We ran HSE06 hybrid DFT on HfPd2Cu (I4/mmm) and found that its calculated electronic band gap is 0.0 eV. We ran r2SCANh on Cd5S2Se3 (#160) ((0001) in-plane biaxial strain of +1%) and found that its calculated electronic band gap is 1.6 eV. We ran HSE12s on Sc3AlN4 (#221) and found that its calculated electronic band gap is 1.6 eV. When BaLaNi2As2 (#164) is calculated with HSE06 hybrid DFT, the calculated electronic band gap is 0.0 eV. When BeZn2S2Se (#156) is calculated with evGW0@r2SCAN, the calculated electronic band gap is 3.6 eV. We ran HSE06 hybrid DFT on CdZn2Se3 (Imm2) (at 1 GPa) and found that its calculated electronic band gap is 2.0 eV. We ran r2SCAN meta-GGA on antiferroelectric KCN and found that its calculated electronic band gap is 5.7 eV. When Cd2ZnTe3 (#36) is calculated with GW (G₀W₀@r2SCAN), the calculated electronic band gap is 1.8 eV. We ran HSE06 hybrid DFT on TiZn3Ga3 (#166) and found that its calculated electronic band gap is 0.0 eV. We ran HISS on Mg2Zn3SSe4 (#160) and found that its calculated electronic band gap is 3.2 eV. We ran HSE06 hybrid DFT on In3P2Bi (#119) (at the lattice parameters of In3P2Sb) and found that its calculated electronic band gap is 0.0 eV. We ran HSE06 hybrid DFT on Pt3Sb (P63/mmc) (on the lattice of Rh3Sb) and found that its calculated electronic band gap is 0.0 eV. When Ru2Al3 (#139) (-4.5% equibiaxial strain in (110), other strain components zero) is calculated with OFR2, the calculated electronic band gap is 0.0 eV. We ran HSE06 hybrid DFT on Ge5Sn3C6 (#8) and found that its calculated electronic band gap is 0.0 eV. We ran HSE06 hybrid DFT on Pb4S2SeTe (#119) and found that its calculated electronic band gap is 0.6 eV. We ran GW (G₀W₀@HSE06) on tetragonal KN3 (uniaxially strained by -1% along [100]) and found that its calculated electronic band gap is 7.6 eV. When ZrSnC2 (#156) is calculated with DD-RSH-CAM, the calculated electronic band gap is 2.2 eV. When rock-salt PbSe (uniaxially strained by -2.4% along [111]) is calculated with B3LYP, the calculated electronic band gap is 1.2 eV. Measurements on unstrained PbSe (cubic, Fm-3m) find a band gap of 0.28 eV (298 K). We ran r2SCAN meta-GGA on CaZrF6 (#225) (at the lattice parameters of CaTiF6) and found that its calculated electronic band gap is 8.1 eV. We ran DFT (PBEsol) on PdAu2Zn2 (#166) (at 6 GPa) and found that its calculated electronic band gap is 0.0 eV. When NbOCl2Br (C2/m) (at 4 GPa) is calculated with HSE06+D3(BJ), the calculated electronic band gap is 3.0 eV. We ran r2SCAN+D3(BJ)-ATM on MgLa2Al7 (#115) and found that its calculated electronic band gap is 0.0 eV. When BaHgSe2 (#38) (uniaxially strained by +1% along [100]) is calculated with r2SCAN meta-GGA, the calculated electronic band gap is 1.5 eV. Experiment gives unstrained BaHgSe2 (Pmc21) a band gap of 1.56 eV (optical diffuse reflectance spectroscopy). When GaB3Sb2As2 (#8) is calculated with LC-ωPBE, the calculated electronic band gap is 5.1 eV.